First-principles data

PdAl4Si (space group I41/amd)
functional: r2SCAN meta-GGA
lattice constant a: 5.949 Å
c-axis lattice parameter: 11.78 Å
ρ: 3.863 g cm⁻³
mean nearest-neighbour distance: 2.544 Å

Pt (space group I4/mmm)
functional: vdW-DF3-opt1
volume: 15.4 Å³/atom
experimental value: Pt (Fm-3m): volume 15.09 Å³/atom (diffraction)

TaMoS3Te (space group P3m1, trigonal), (0001) in-plane biaxial strain of +1%
functional: r²SCAN+SOC
remark: doubtful: a missing or small moment may come from starting with too little spin, or none
magnetic moment: 0.01 μB/atom

ZrTi2Pd3Si3 (space group P3m1, trigonal)
functional: r2SCAN meta-GGA
harmonic mean of the directional hole effective masses: 0.751 m₀